Calculations on TiAl3-type Pt3V (biaxially strained by +2% in the (100) plane) with HSE06 yield a theoretical VBM–CBM gap of 0.00 eV. Calculations on ordered InP0.4As0.6 (Cm) (pressurized to 3 GPa) with LDA yield a theoretical VBM–CBM gap of 0.00 eV. When InP0.4As0.6 (alloy, F-43m) is measured, the band gap is 0.79 eV (film, 77 K, photoluminescence).